SrMgH4 in Cmc21, No. 36 / PBE / lattice constant a: 3.958 Å / lattice constant b: 13.57 Å / lattice constant c: 5.615 Å / density: 2.555 g/cm³ / mean distance to the nearest neighbour: 2.011 Å / shortest distance from Sr to its first shell of neighbours: 2.437 Å; vs experimental value: a = 3.966, b = 13.685, c = 5.575 Å (295 K, neutron powder diffraction, on the paper's own axes)
LiPSe2 in P4/mmm, No. 123 / PBE (remark: doubtful) / density of states within about 0.2 eV of the Fermi level: 0.282 states/eV per atom
MoSiC2 in P63mc, No. 186, -2% biaxial strain in the (0001) plane / MACE-MPA-0 (machine-learned potential) / energy relative to the unstrained cell: 8.761 meV/atom / mean in-plane stress, positive in tension: -6.266 GPa
TaVO5 in P21/m, at 10 GPa / MACE-MPA-0 (machine-learned potential) / volume: 12.6 Å³ per atom; vs experimental value: TaVO5 (Pnma) at ambient pressure: volume = 16.19 Å³/atom (diffraction)
Nb2WCN2 in I4mm, No. 107 / MS2 / calculated band gap: 0.00 eV
Ga2B2N3As in Pmm2, No. 25, at 8 GPa / PBE / electron effective mass: 0.41 electron masses
TiTa2NbO8 in C2/m, No. 12, on the lattice of TiV2NbO8 / r2SCAN / density of states within about 0.4 eV of the Fermi level: 0.520 states/eV per atom
ordered Si0.5Ge0.5 in P21/m, No. 11, +1% biaxial strain in the (001) plane / HSE06 / calculated smallest direct gap: 1.255 eV